DFT results

Crystal, Symmetry, System, Functional, Remark, Result, measured
Y6Zn3Al2Ga, Immm, -, SevenNet-l3i5 (machine-learned potential), -, formation energy from the elements -0.45 eV atom⁻¹, -
beta-cristobalite silicon dioxide, I-42d, under biaxial strain of +4.5% in the (100) plane, DFT-HSE06, doubtful, calculated min. direct gap 6.986 eV; strain energy per atom 19.63 meV per atom; average of the two in-plane principal stresses (tension taken as positive) 5.083 GPa, "unstrained SiO2 (P42/mnm): optical gap = 8.75 eV (single crystal, 290 K, optical absorption threshold)"
trigonal Zn8S7Se, P3m1, -, DFT-r2SCAN, -, cell volume per atom 20.0 Å^3/atom, -
L12 HfPt3, -, under biaxial strain of -1.5% in the (001) plane, SG4, -, calculated band-gap energy 0.00 eV, -
monoclinic Ag2Al5, C2/m, -, DFT-r2SCAN, -, cell volume per atom 16.5 Å^3/atom, -
monoclinic Ba2LaZrO6, C2/m, 8 GPa, DFT-r2SCAN, -, maximum distance from Zr to its first-shell neighbors 2.074 Å; dilatation ΔV/V -6.276 %, -
orthorhombic Mg2ZnCd2S5, Imm2, -, DFT (LDA), doubtful: it includes the strain energy of another functional's geometry, formation energy from the elements -1.04 eV atom⁻¹, -
rhombohedral YZrAs2, R-3m, -, PET-OMAD-S (machine-learned potential), -, elastic tensor component C44 88.39 GPa; Poisson's ratio (Voigt–Reuss–Hill average) 0.279; polycrystalline longitudinal sound velocity 5.345 km/s; shear sound speed (polycrystalline) 2.958 km/s; θD from elastic constants 353.1 K, -
TiAs2S6, R3, -1.5% biaxial strain in the (0001) plane, PET-OMAD-S+D3(BJ) (machine-learned potential), -, cell volume per atom 20.4 Å^3/atom, -
rhombohedral TlPbTeBr, R3m, -, DFT-PBEsol, without LO-TO splitting, highest optical phonon frequency at Γ 115 1/cm, -
tetragonal TiNiRu5, P4/mmm, -, DFT-HSE06, without LO-TO splitting, highest optical phonon frequency at Γ 310 1/cm, -
tetragonal Zn2GeSiP4, I-4, -, DFT (LDA), -, conduction-band effective mass 0.56 mₑ, -